## cesium manganese vanadium oxide (Cs2Mn2V2O9) (space group R-3m, no. 166)
r2SCAN+U results
maximum on-site magnetic moment: 3.08 μB
μ_0M: 0.00 T

## strontium magnesium iridium oxide (Sr2MgIrO6) (space group I4/m, no. 87)
r2SCAN results
maximum on-site magnetic moment: 1.11 μB
μ_0M: 0.00 T

## CsMo2I2Br5 (space group I41/amd)
r2SCAN+U+rVV10 results
maximum on-site magnetic moment: 2.37 μB
μ_0M: 0.00 T
min(E_non-FM) − E_FM: -17.7 meV per magnetic atom

## lithium manganese iron oxide (LiMn2FeO4) (space group I-42m, no. 121)
r2SCAN results
maximum on-site magnetic moment: 3.82 μB
μ_0M: 0.62 T
min(E_non-FM) − E_FM: -371 meV per magnetic atom

## lithium chromium rhenium oxide (Li2CrReO6) (space group R3, no. 146)
r2SCAN+U results
maximum on-site magnetic moment: 2.29 μB
μ_0M: 0.00 T
min(E_non-FM) − E_FM: -26 meV per magnetic atom

## sodium iron oxide (Na2FeO3) (space group Cmcm, no. 63)
r2SCAN results
maximum on-site magnetic moment: 2.70 μB
μ_0M: 0.00 T
min(E_non-FM) − E_FM: -48 meV per magnetic atom

## Cs3NiO2(O2)2 (space group P1, no. 1)
r2SCAN+U results
maximum on-site magnetic moment: 0.81 μB
μ_0M: 0.15 T
min(E_non-FM) − E_FM: 4.5 meV per magnetic atom

## YMg2Ni9 (space group R-3m)
r2SCAN results
maximum on-site magnetic moment: 0.44 μB
μ_0M: 0.24 T
absolute value of the spin polarization at E_F: 49 %

## rubidium iron beryllium arsenide (RbFeBeAs2) (space group Pmmn, no. 59)
r2SCAN+rVV10 results
maximum on-site magnetic moment: 2.87 μB
μ_0M: 0.00 T
absolute value of the spin polarization at E_F: 0.0 %
min(E_non-FM) − E_FM: -196 meV per magnetic atom

## lanthanum titanium germanide (LaTiGe) (space group P4/nmm, no. 129)
r2SCAN+rVV10 results
maximum on-site magnetic moment: 0.77 μB
μ_0M: 0.07 T
absolute value of the spin polarization at E_F: 16 %
min(E_non-FM) − E_FM: 39 meV per magnetic atom

## Ba2CuTeO6 (space group I4/mmm, no. 139)
r2SCAN+rVV10 results
maximum on-site magnetic moment: 0.66 μB
μ_0M: 0.00 T
min(E_non-FM) − E_FM: -23 meV per magnetic atom

## CsFeF4 (space group P4/nmm)
r2SCAN+U results
maximum on-site magnetic moment: 4.02 μB
μ_0M: 0.00 T
min(E_non-FM) − E_FM: -94 meV per magnetic atom

## CsCeNi4As4 (space group P4/mmm)
r2SCAN results
maximum on-site magnetic moment: 0.88 μB
absolute value of the spin polarization at E_F: 2 %

## cesium vanadium bromide (CsVBr3) (space group P63/mmc, no. 194)
r2SCAN+rVV10 results
maximum on-site magnetic moment: 2.49 μB
μ_0M: 0.00 T
min(E_non-FM) − E_FM: -122.5 meV per magnetic atom
experimental value: ordered moment = 1.87 μB (for V, neutron diffraction)

## sodium thallium iron oxide (NaTlFe2O6) (space group Pmn21, no. 31)
r2SCAN+U results
maximum on-site magnetic moment: 3.72 μB
μ_0M: 0.88 T
absolute value of the spin polarization at E_F: 100 %
min(E_non-FM) − E_FM: 9 meV per magnetic atom

## intermetallic Fe3Pt (space group Fm-3m, no. 225)
PBE results
maximum on-site magnetic moment: 2.90 μB
μ_0M: 1.98 T
absolute value of the spin polarization at E_F: 56 %
min(E_non-FM) − E_FM: 109 meV per magnetic atom
experimental value: Fe0.75Pt0.25 (Pm-3m): saturation moment per atom = 2.15 μB; Fe3Pt (Pm-3m): ordered moment = 2.7 μB (for Fe)

## Mn7TeO12 (space group R-3, no. 148)
r2SCAN results
remark: the magnetic order is undecided
maximum on-site magnetic moment: 3.88 μB
μ_0M: 1.31 T
absolute value of the spin polarization at E_F: 100 %
min(E_non-FM) − E_FM: -7 meV per magnetic atom

## GdCu2BSe4 (space group P3121, no. 152)
r2SCAN+rVV10 results
remark: the magnetic order is undecided
maximum on-site magnetic moment: 7.00 μB
μ_0M: 0.00 T
min(E_non-FM) − E_FM: -2 meV per magnetic atom

## rubidium lithium manganese oxide (RbLiMnO2) (space group Amm2, no. 38)
PBEsol results
maximum on-site magnetic moment: 3.31 μB
μ_0M: 0.00 T
min(E_non-FM) − E_FM: -297 meV per magnetic atom

## CuIn2TiO6 (space group Pmma)
r2SCAN+U results
maximum on-site magnetic moment: 0.66 μB
μ_0M: 0.00 T
min(E_non-FM) − E_FM: -4 meV per magnetic atom

## U2SeS (space group R-3m, no. 166)
r2SCAN results
maximum on-site magnetic moment: 2.47 μB
μ_0M: 0.00 T
absolute value of the spin polarization at E_F: 0.0 %
min(E_non-FM) − E_FM: -11 meV per magnetic atom

## potassium chromium bromide (KCrBr3) (space group Cc, no. 9)
r2SCAN+rVV10 results
maximum on-site magnetic moment: 3.55 μB
μ_0M: 0.00 T
min(E_non-FM) − E_FM: -14 meV per magnetic atom

## uranium osmium iridium silicide (UOsIrSi2) (space group P4/nmm, no. 129)
r2SCAN results
maximum on-site magnetic moment: 2.20 μB
μ_0M: 0.00 T
absolute value of the spin polarization at E_F: 0.0 %
min(E_non-FM) − E_FM: -43 meV per magnetic atom

## AgFeCl6 (space group R3)
r2SCAN+U+rVV10 results
maximum on-site magnetic moment: 4.05 μB
μ_0M: 0.00 T
min(E_non-FM) − E_FM: -4 meV per magnetic atom